Calculated properties

rev-vdW-DF2 gives SnPtTe4 (space group C2/m) a mean atomic volume of 28.9 Å3/atom.

PBEsol predicts that TaWAs2 (space group Imm2) has a mean atomic volume of 16.4 Å3/atom.

HSE06 gives CsRb2Ag3BiSb (space group R3m) a mean atomic volume of 36.6 Å3/atom.

LDA predicts that VCoSi (space group F-43m) has a mean atomic volume of 12.6 Å3/atom. In the lab, VCoSi (Pnma) shows a volume of 12.23 Å³/atom (293 K, diffraction).

r2SCAN gives Mg3HgTi4N8 (space group P1) a mean atomic volume of 12.9 Å3/atom.

MACE-MPA-0 (machine-learned potential) gives La2WO6 (space group Pmn21) (-2.25% equibiaxial strain in (001)) a mean atomic volume of 15.1 Å3/atom. As measured, unstrained La2WO6 (Pmn21) has a volume of 15.04 Å³/atom (298 K, diffraction).

MACE-MPA-0+D3(BJ) (machine-learned potential) gives AgAlSeSO8 (space group Cm) a mean atomic volume of 12.9 Å3/atom.

r2SCAN predicts that scheelite-type BaWO4 (space group I41/a) (-1% biaxial strain in the (100) plane) has a mean atomic volume of 16.7 Å3/atom.

r2SCAN gives LiNaBi2Te4 (space group P2/m) a mean atomic volume of 31.5 Å3/atom.

r2SCAN+D3(BJ) gives SnSSe (space group Ima2) (Ima2 order with 71% unlike pairs) a mean atomic volume of 31.2 Å3/atom.

PBEsol+SOC gives Hf5Hg4Al (space group P4/mmm) a mean atomic volume of 19.5 Å3/atom.

r2SCAN gives InCuSSe (space group C2/m) a mean atomic volume of 21.8 Å3/atom.

PET-MAD-S 1.6 (machine-learned potential) gives CdGa4Sb4Se (space group R3m) a mean atomic volume of 28.9 Å3/atom.

PET-OMat-S (machine-learned potential) predicts that LaCoNb2O7Br (space group P4/mmm) (-1.5% equibiaxial strain in (001)) has a mean atomic volume of 15.2 Å3/atom.

r2SCAN predicts that NiMoF6 (space group R-3) (uniaxially strained by -1.2% along [0001]) has a mean atomic volume of 12.6 Å3/atom.

GAM predicts that MnAl2SnO6 (space group R3) has a mean atomic volume of 10.4 Å3/atom.

TM gives Ta2O5 (space group C2/m) (pressure: 3 GPa) a mean atomic volume of 13.4 Å3/atom. Experiment gives Ta2O5 (Pmmm) at ambient pressure a volume of 12.73 Å³/atom (diffraction).

PET-OMAD-S (machine-learned potential) gives Nb6Mo (space group R-3) a mean atomic volume of 17.2 Å3/atom.

rev-vdW-DF2 gives Mg2Cu3ZnO6 (space group Pm) a mean atomic volume of 10.0 Å3/atom.

PBEsol gives Li3AgSc8Ni4 (space group I4/mmm) a mean atomic volume of 17.7 Å3/atom.

HSE06+D3(BJ) gives 1T-NbS2 (pressure: 2 GPa) a mean atomic volume of 17.2 Å3/atom.

HSE06 predicts that Ru3Ga2B2 (space group Cmmm) has a mean atomic volume of 11.2 Å3/atom.

r2SCAN gives Cd4GeSiO8 (space group P2/m) (+1.6% equibiaxial strain in (010)) a mean atomic volume of 11.5 Å3/atom.

vdW-DF2 gives TiNbCo6 (space group Fm-3m) a mean atomic volume of 12.5 Å3/atom.